[r2SCAN+rVV10] Cu1 N1 Sc3 (R-3c): average volume per atom = 16.1 Å3/atom
[PBEsol] Be1 Pt1 (P4/mmm): average volume per atom = 11.2 Å3/atom
[r2SCAN] Br3 Ca1 In1 (Cmcm): average volume per atom = 32.8 Å3/atom
[r2SCAN] K3PtC2 (P-31m): average volume per atom = 30.3 Å3/atom
[r2SCAN+rVV10] H1 I2 Rb1 (I4/mcm): average volume per atom = 36.2 Å3/atom
[r2SCAN] Cd2 K1 Pd2 (I4/mmm): average volume per atom = 23.3 Å3/atom
[r2SCAN] Ge1 Ni3 Sb1 (P-6m2): average volume per atom = 13.9 Å3/atom
[r2SCAN+rVV10] Ba3 S5 Ti1 (I4/mcm): average volume per atom = 27.3 Å3/atom [observed: volume = 27.40 Å³/atom (diffraction)]